Calculated properties

Ge2SiCN4O2 (space group P1) by MACE-MPA-0 (machine-learned potential) -> V/N 12 Å3/atom
PbSrTi2O6 (space group Amm2) by PBEsol -> V/N 12 Å3/atom
CaAl2HfO6 (space group Imm2), -1.2% [100] uniaxial strain by PBEsol -> m_e* 1.11 m0
fluorite-type PtGa2 (space group Fm-3m) by WC -> DOS near E_F (about ±0.2 eV) 0.386 states/eV per atom, average Fermi velocity 10.43 10⁵ m/s
FeNbS4 (space group P2/m), pressurized to 3 GPa by LDA -> DOS near E_F (about ±0.2 eV) 0.623 states/eV per atom, spin polarization ratio near the Fermi energy -26.96 %, largest local magnetic moment (spin contribution) 0.750 μ_B
vaterite calcium carbonate (Ama2 model), pressurized to 2.5 GPa by PBE (remark: without LO-TO splitting) -> highest phonon wavenumber at q = 0 (without LO–TO splitting) 1531 1/cm [lab value: CaCO3 (Pnma) at ambient pressure: highest zone-centre phonon = 1575 cm⁻¹ (298 K, Raman spectroscopy)]
Ba3Al2In2 (space group Immm) by vdW-DF-C09 -> lowest optical phonon frequency at Γ (imaginary shown as negative) 40.00 1/cm
NbMoRuCo (space group Pmmm), biaxial ε_∥ = -1%, (100) plane by PBEsol -> V/N 14 Å3/atom
InCuO (space group Aem2), -1% uniaxial strain along [100] by r2SCAN -> theoretical electronic band gap 0.0 eV
TaRu2Al (space group P4/mmm), strained +5.4% in shear between [100] and [001] by PBEsol -> DOS near E_F (about ±0.2 eV) 0.251 states/eV per atom, average Fermi velocity 4.362 10⁵ m/s
ordered ZnTe0.25Se0.75 (space group P-43m), pressurized to 2 GPa by PBE -> cell parameter a 5.784 Å, volumetric mass density 5.374 g/cm³, mean NN distance 2.491 Å, distance from tellurium to the closest atom in its first coordination shell 2.592 Å, largest Te–ligand distance in the first coordination shell 2.592 Å, relative volume change -3.436 %
ordered Ge2.5Si0.5N4 (space group R-3m), -3.6% [1-100] uniaxial strain by HSE06@PBE -> theoretical electronic band gap 3.0 eV
Na3InF6 (space group P21/c) by r2SCAN -> average distance from the In site to its 6 nearest neighbors 2.085 Å
WRuAgAl (space group F-43m) by PBE -> average Fermi velocity 2.927 10⁵ m/s
HfWO5 (space group I4mm) by PBEsol (remark: doubtful) -> hole eff. mass (directional harmonic avg.) 1.547 m0
MgCdZn2O4 (space group Pm) by PBEsol -> m_e* 0.16 m0
SnPbGe2 (space group P3m1) by PET-OMAD-S (machine-learned potential) -> single-crystal elastic constant C44 15.74 GPa, Poisson's ratio (Voigt–Reuss–Hill average) 0.316, aggregate compressional wave velocity V_P 3.266 km/s, aggregate shear-wave velocity V_S 1.694 km/s, Debye temperature (elastic) 181.5 K
2H-lead(II) iodide (space group P-3m1), biaxial ε_∥ = +3%, (0001) plane by rev-vdW-DF2 -> out-of-plane strain normal to (0001) -3.007 %
ordered Ti0.5Zr0.5SeTe, nanosheet by LDA -> DOS near E_F (about ±0.2 eV) 0.297 states/eV per atom
SiGe (space group R-3m), -1% biaxial strain in the (0001) plane by Tersoff (force field) (remark: without LO-TO splitting) -> highest phonon wavenumber at q = 0 (without LO–TO splitting) 519 1/cm [lab value: Si0.5Ge0.5 (diamond-type random alloy, Fd-3m): highest zone-centre phonon = 490 cm⁻¹ (film, 300 K, Raman scattering)]
ordered MgS0.25Se0.5Te0.25 (space group Pm) by HSEsol -> theoretical E_g^dir 2.812 eV
RbZn2AsSe (space group I-4m2) by PET-OMAD-S+D3(BJ) (machine-learned potential) -> V/N 27 Å3/atom
zinc-blende GaSb (space group F-43m), +2% uniaxial strain along [110] by PBE -> elastic strain energy 2.464 meV/atom, axial stress under uniaxial loading (tensile positive) 1.395 GPa
ordered Ba0.5Sr0.5RuO3 (space group Imm2) by revPBE -> DOS near E_F (about ±0.2 eV) 0.386 states/eV per atom, spin polarization ratio near the Fermi energy -44.42 %, largest local magnetic moment (spin contribution) 1.038 μ_B